| crystal | space group | system | measured | theory | remark | result |
|---|---|---|---|---|---|---|
| KRbAu$_{2}$O$_{4}$ | #38 | - | - | HSE06@PBE | - | calculated bandgap energy 3.29 eV |
| Ta | #225 | - | - | PBE | doubtful: the cell is unstable against strain in DFT | elastic tensor component C$_{11}$ 118.0 GPa; elastic tensor component C$_{12}$ 227.3 GPa; elastic tensor component C$_{44}$ 64.02 GPa |
| KScHf$_{2}$O$_{6}$ | #121 | - | - | r2SCAN | - | directional harmonic mean hole mass ⟨1/m$_{h}$*⟩⁻¹ 1.237 m₀ |
| Ga5P2As2Sb | Imm2 | - | - | SevenNet-l3i5+D3(BJ) (machine-learned potential) | - | compression modulus 67 GPa |
| CoNiGeSi | #25 | -3% (100) biaxial strain | - | optB86b-vdW | doubtful: it relaxed to a cell whose proportions differ from the given one's by over 8% | electronic DOS in a window of about ±0.2 eV centered on the Fermi energy 0.559 states/eV per atom; Fermi-surface average of v$_{F}$ 3.074 10⁵ m/s; strain energy 11.92 meV per atom; average of the two in-plane principal stresses (tension taken as positive) -5.400 GPa |
| ordered Ga$_{0.5}$Al$_{0.5}$As | #8 | - | - | PBEsol+D3(BJ) | - | conduction-band effective mass 0.09 m₀ |
| Nb | - | - | volume 17.98 Å³/atom (diffraction) | r2SCAN | - | volume 18.3 Å³/atom |
| ordered InSe$_{0.75}$S$_{0.25}$ | #156 | - | - | PBE+D3(BJ) | - | density 5.284 g/cm^3; mean NN distance 2.630 Å; cell length a 3.996 Å; c-axis lattice parameter 33.10 Å; ⟨d$_{NN}$⟩ (In site, 4-fold coordination) 2.671 Å |
| 4H-ZnS | #186 | +1.5% (0001) biaxial strain | unstrained ZnS (hexagonal (C6v)): electron mass 0.28 m_e (single crystal) | LDA | - | conduction-band effective mass 0.17 m₀ |
| MgNiZn | #74 | pressurized to 3 GPa | - | PBEsol | - | cell length a 4.867 Å; cell parameter along the b axis 5.021 Å; c-axis lattice parameter 6.717 Å; density 6.004 g/cm^3; mean NN distance 2.537 Å |
| WSSe | #8 | (100) plane strained biaxially by +1.6%, remaining dimensions unchanged | WSSe (alloy, P63/mmc): optical gap 1.77 eV (1 layer, micro-photoluminescence peak) | GFN1-xTB (tight binding) | - | calculated minimum direct band gap 1.810 eV |
| WTi$_{3}$C$_{4}$ | #166 | -2% (0001) biaxial strain | - | PET-OMat-S (machine-learned potential) | - | strain energy 14.65 meV per atom; average of the two in-plane principal stresses (tension taken as positive) -11.73 GPa |
| CoCrS$_{2}$I$_{2}$ | - | two-dimensional structure, same cell size and shape as CoCrS$_{2}$Br$_{2}$ | - | PBEsol+U | - | net magnetic moment μ 0.86 μB/atom |
| SnGe3 | P3m1 | +0.5% uniaxial strain along [0001] | - | LDA | - | volume 25.0 Å³/atom |
| ordered GaP$_{0.5}$As$_{0.5}$ | #156 | +4.5% (0001) biaxial strain | - | PBEsol | - | strain energy 42.30 meV per atom; average of the two in-plane principal stresses (tension taken as positive) 6.612 GPa |
| V3O4 | Fd-3m | - | - | PBEsol | - | cell length a 8.301 Å; density 5.035 g/cm^3; mean NN distance 1.915 Å; largest V–ligand distance in the first coordination shell 2.037 Å |
| IrCu$_{2}$ | #164 | - | - | r2SCAN | - | electronic DOS in a window of about ±0.2 eV centered on the Fermi energy 0.667 states/eV per atom |
| PbO | - | sheet, +1.5% uniaxial strain in its plane, at right angles to a shortest lattice vector | - | LDA | - | ionization potential 5.10 eV |
| ordered Mg$_{0.6}$Zn$_{0.4}$S | #71 | -3% [010] uniaxial strain | - | PBEsol | - | calculated bandgap energy 1.09 eV |
| VCl$_{2}$ | #12 | - | - | optB88-vdW | - | calculated bandgap energy 1.38 eV |
| C | - | sheet, +4.8% biaxial strain in its plane | - | PBE | - | electron work function 4.63 eV |
| BaGa2 | P4/nmm | - | - | PET-OMAD-S (machine-learned potential) | - | compression modulus 24 GPa |
| ZrReSi | #189 | - | - | r2SCAN | - | formation energy -0.84 eV per atom |
| Y$_{2}$ScAlO$_{6}$ | #187 | -0.5% (0001) biaxial strain | - | LDA | - | strain energy 0.540 meV per atom; average of the two in-plane principal stresses (tension taken as positive) -1.446 GPa |